DFT results

Crystal & Symmetry & System & Functional & Remark & Calculated band gap [eV] & expt. \\
\hline
Zn$_{3}$Be$_{2}$Te$_{5}$ & Imm2 & - & DFT-HSE06 & - & 2.67 & Zn3Be2Te5 (alloy, F-43m): smallest direct gap 2.97 eV (film, doped, 295 K, optical absorption edge) \\
delta′-NbN & - & - & DFT-PBE & - & 0.00 & NbN (phase not stated): band gap 0 eV (a metal, no gap) \\
YPt & Pm$\bar{3}$m & - & r2SCAN+rVV10 & - & 0.00 & - \\
zinc-blende ZnS & F$\bar{4}$3m & - & DD-RSH-CAM with spin-orbit coupling & - & 4.06 & band gap 3.6 eV (sphalerite) \\
RbCu2Si & Cmmm & - & r2SCAN+rVV10 & - & 0.00 & - \\
KVTeO5 & P-1 & - & DD-r2SCANH with spin-orbit coupling & - & 5.86 & - \\
SmPdAu2 & P4/mmm & - & DFT-r2SCAN & 4f levels left out & 0.00 & - \\
ZnSnF$_{6}$ & R$\bar{3}$ & - & DFT-HSE06 & - & 6.36 & - \\
ZrTe$_{2}$Se & P2$_{1}$/m & - & optB86b-vdW & - & 0.00 & - \\
rhombohedral CuI & R-3m & - & HSE06+D3 & - & 2.98 & CuI (sphalerite, F-43m): band gap 2.95 eV (298 K, direct) \\
Pr$_{6}$Pd$_{13}$Cd$_{4}$ & Im$\bar{3}$m & - & DFT-r2SCAN & 4f levels left out & 0.00 & - \\
Hf$_{2}$Se & P$\bar{3}$m1 & - & r2SCAN+rVV10 & - & 0.00 & - \\
rock-salt MgSe & - & - & DFT-HSE06 & - & 2.67 & MgSe (zinc blende, F-43m): band gap 4.05 eV (300 K) \\
Zn$_{4}$In$_{3}$Al$_{5}$Se$_{16}$ & P$\bar{4}$ & - & DFT-HSE06 & - & 2.63 & - \\
Li$_{2}$BaGeSe$_{4}$ & I$\bar{4}$2m & start: r²SCAN & GW (G₀W₀@r2SCAN) & - & 2.99 & band gap 2.4 eV (tetragonal) \\
Ba$_{2}$ZnWO$_{6}$ & Fm$\bar{3}$m & - & DFT-r2SCAN & - & 3.43 & - \\
AuBO$_{3}$ & C2/c & - & r2SCAN+rVV10 & - & 1.39 & - \\
NaBaP$_{7}$ & P2$_{1}$/m & - & DFT-HSE06 & - & 2.32 & - \\
BPSe2S2 & C2 & - & GW (G₀W₀@r2SCAN) & - & 3.11 & - \\
cubic perovskite KCaH$_{3}$ & - & - & DFT-HSE06 & - & 4.46 & - \\
KBiO$_{2}$ & C2/c & - & DD-r2SCANH with spin-orbit coupling & - & 3.47 & - \\
Li$_{2}$BaSiSe$_{4}$ & I$\bar{4}$2m & - & an optimally tuned hybrid with spin-orbit coupling & - & 3.61 & band gap 2.47 eV (tetragonal) \\
Zn$_{3}$S$_{2}$F$_{2}$ & I$\bar{4}$m2 & - & r2SCAN+rVV10 & - & 2.84 & - \\
Li$_{2}$BeSiO$_{4}$ & Pc & - & DD-r2SCANH & - & 10.40 & - \\
CsZnVO$_{4}$ & Pna2$_{1}$ & - & DFT-r2SCAN & - & 4.05 & - \\
Tl$_{3}$SeBr & Pnma & - & HSE06+D3 & - & 1.13 & - \\
CdI & P$\bar{3}$m1 & - & r2SCAN+D4 & - & 2.16 & - \\
Lu$_{3}$BiV$_{4}$O$_{16}$ & P$\bar{4}$m2 & - & DFT-r2SCAN & - & 2.75 & - \\
V2Si2O9 & C2/c & - & DD-r2SCANH & - & 4.74 & - \\
Al$_{4}$As$_{2}$Se$_{3}$ & Imm2 & - & DFT-HSE06 & - & 2.11 & - \\
Sc2MgPo2Te2 & R-3m & - & DFT-PBEsol & - & 0.66 & - \\
Rb$_{3}$Pb$_{2}$F$_{11}$ & I4/mmm & - & DFT-r2SCAN & - & 3.93 & - \\